Calculated properties

Rb5AgAs2 in R-3m was studied in WC, where its cell volume per atom equals 35.3 Å3/atom.
LaLiGa in P63/mmc was studied in LDA, where its cell volume per atom equals 21.5 Å3/atom.
MoRh4 in I4/mmm was studied in r2SCAN, where its cell volume per atom equals 14.1 Å3/atom.
A sheet of CdGe5O6 was studied in r2SCAN, where its mean nearest-neighbor separation equals 1.964 Å, its thickness between the outermost atoms equals 2.057 Å, its lattice parameter a equals 4.158 Å, its b lattice parameter equals 9.306 Å and its mean bond length between the Ge site and its 4 nearest neighbours equals 2.081 Å.
Within PET-OMAD-S+D3(BJ) (machine-learned potential), 2H-YCuO2 in P63/mmc (-1.2% biaxial strain parallel to (10-10)) is found to have a total energy per atom referenced to zero strain of 3.747 meV atom⁻¹ and an avg. in-plane stress (+ = tension) of -3.394 GPa.
A 2D sheet of SnS was studied in r2SCAN (remark: doubtful: it relaxed to a cell whose proportions differ from the given one's by over 8%), where its ionization energy equals 5.01 eV.
Ti4Ni5Ga in P4/mmm was studied in HSE12, where its DOS within ~0.2 eV of E_F equals 0.401 states/eV per atom.
Within PBEsol, CsRbPdSi2 in P3m1 is found to have a hole effective mass m_h* harmonically averaged over directions of 0.633 m0, a G_H of 7.87 GPa, a modulus of elasticity (Hill average) of 20.80 GPa, an elastic constant C11 of 18.47 GPa and an elastic constant C12 of 10.24 GPa.
Within r2SCAN, Pb2Mg4SSe5 in P3m1 is found to have an electron effective mass m* of 0.84 m0.
C6H5ClN2 in P-1 (at 6 GPa) was studied in r2SCAN+D3(BJ)-ATM, where its theoretical minimum vertical band gap equals 2.421 eV.
Within SOGGA11-X, Mg3Hg2STe4 in R3m (+3% uniaxial strain along [1-100]) is found to have a theoretical VBM–CBM gap of 2.80 eV.
Within SevenNet-l3i5 (machine-learned potential), Co5Si3 in Cmmm is found to have a cell volume per atom of 10.7 Å3/atom.
In4Te2SeS in R3m was studied in r2SCAN+D3(BJ), where its electron effective mass m* equals 0.11 m0.
Within r2SCAN, LaY3Ge2Mo2O16 in C2 (+3% biaxial strain in the (010) plane, other dimensions held) is found to have a mean nearest-neighbor separation of 1.898 Å, a d_min(Ge–first shell) of 1.796 Å and a d_max from Ge to its first coordination shell of 1.810 Å.
Within PBEsol, La5LuSb6 in C2/m is found to have a ΔE_f of -1.20 eV/atom.
Sr2LaRuO6 in P-1 was studied in TM, where its largest atomic spin magnetic moment equals 2.018 μ_B and its median photon energy of the optical transitions equals 5.985 eV.
IrSe2 in P42/mnm was studied in LDA (VWN), where its DOS within ~0.2 eV of E_F equals 1.111 states/eV per atom.
Within PBEsol, CaMg5As4 in P-3m1 is found to have a cell volume per atom of 22.0 Å3/atom.
CaSiN2 in I-42d was studied in r2SCAN, where its electron effective mass m* equals 1.33 m0.
Within r2SCAN-L, TiPt2Se3Te3 in P31m (remark: doubtful: it includes the strain energy of another functional's geometry) is found to have a ΔE_f of -0.54 eV/atom.
Within LDA, V2Ti2O7 in C2/m (remark: doubtful: it includes the strain energy of another functional's geometry) is found to have a ΔE_f of -2.98 eV/atom.
Within r2SCAN, Ta3WAl12 in Immm (+1% biaxial strain in the (001) plane) is found to have a lattice parameter a of 5.460 Å, a b lattice parameter of 8.520 Å, a lattice parameter c of 10.78 Å, a ρ of 6.955 g/cc, a mean nearest-neighbor separation of 2.691 Å and a d_min(Al–first shell) of 2.674 Å.
Within WC, NaBrF2 in R-3m (-1.2% biaxial strain parallel to (0001)) is found to have a theoretical VBM–CBM gap of 1.34 eV.
D023 MnPd3 was studied in PBEsol, where its cell volume per atom equals 14.4 Å3/atom. When MnPd3 (I4/mmm) is measured, the volume is 14.83 Å³/atom (diffraction).
Ni9GeSb2 in P4/mmm (-3% axial strain in the [001] direction) was studied in MVS, where its DOS within ~0.4 eV of E_F equals 0.647 states/eV per atom.
C3H12AlN in R3m ((11-20) plane strained biaxially by +3.6%, remaining dimensions unchanged) was studied in DD-r2SCANH, where its theoretical VBM–CBM gap equals 9.04 eV.
Ba2ZnBi2 in Ibam (-2.4% axial strain in the [010] direction) was studied in PBEsol, where its cell volume per atom equals 35.8 Å3/atom. Experiment gives unstrained Ba2ZnBi2 (Ibam) a volume of 36.96 Å³/atom (200 K, diffraction).
Within r2SCAN, Sn8GaN4 in I4/m is found to have a ΔE_f of 0.29 eV/atom.
Within mBJ, K2YBiS4 in P2/m is found to have an electron effective mass m* of 0.52 m0.
Pd2S3 in R-3m was studied in vdW-DF3-opt1, where its ΔE_f equals -0.31 eV/atom.
GaLuO3 in R3m was studied in PBEsol, where its cell volume per atom equals 12.7 Å3/atom.
Within r2SCAN, Ni3Pd in I4/mmm (remark: without LO-TO splitting) is found to have a maximum zone-center phonon frequency (no LO-TO splitting) of 273 cm^-1.